DFT results

Ti3VO6 (R3, No. 146) by GGA-PBEsol → volume per atom 10.1 Å³ per atom
beta-Si3N4 by PET-OMAD-S (machine-learned potential) → volume per atom 10.5 Å³ per atom [lab value: volume 10.39 Å³/atom (150 K, diffraction)]
InGa5As6 (P3m1, No. 156) by PET-OMAD-S (machine-learned potential) → volume per atom 23.6 Å³ per atom
Zn2SnSiO6 (R3, No. 146) by rigid-ion Morse (force field) → volume per atom 10.1 Å³ per atom
WMoS4 (R3m, No. 160) by GFN1-xTB (tight binding) (remark: doubtful: it relaxed to a cell whose proportions differ from the given one's by over 8%) → volume per atom 17.2 Å³ per atom
Pt (Fm-3m) by AM05 → volume per atom 14.9 Å³ per atom [lab value: volume 15.09 Å³/atom (diffraction)]
Al2SeS (P-6m2, No. 187) by PBE+D3(BJ) → volume per atom 22.9 Å³ per atom
GeSi2O6 (C2) by rigid-ion Morse (force field) → volume per atom 13.7 Å³ per atom
MgCd2HgSe4 (Amm2) by GGA-PBE → volume per atom 29.3 Å³ per atom
YB6 (Pm-3m, No. 221) by optB88-vdW → volume per atom 9.8 Å³ per atom
TiMoCo (Ima2, No. 46), (100) biaxial strain, ε = -1.2% by EAM (force field) → volume per atom 14.7 Å³ per atom
cubic ZrO2 (Fm-3m), at 4 GPa by rigid-ion Morse (force field) → volume per atom 10.9 Å³ per atom [lab value: ZrO2 (Fm-3m) at ambient pressure: volume 10.99 Å³/atom (diffraction)]
Ti2Pd2AlP (R3m, No. 160) by GGA-PBE → volume per atom 17.2 Å³ per atom
rocksalt CuCl by GGA-PBEsol → volume per atom 15.7 Å³ per atom [lab value: CuCl (P63mc): volume 21.25 Å³/atom (diffraction)]
body-centered tetragonal In by MACE-MPA-0 (machine-learned potential) (remark: doubtful) → volume per atom 27.2 Å³ per atom [lab value: volume 26.14 Å³/atom (diffraction)]
Ge5Si3 (Cm, No. 8), uniaxial [010] strain of -1% by SevenNet-0 (machine-learned potential) → volume per atom 22.3 Å³ per atom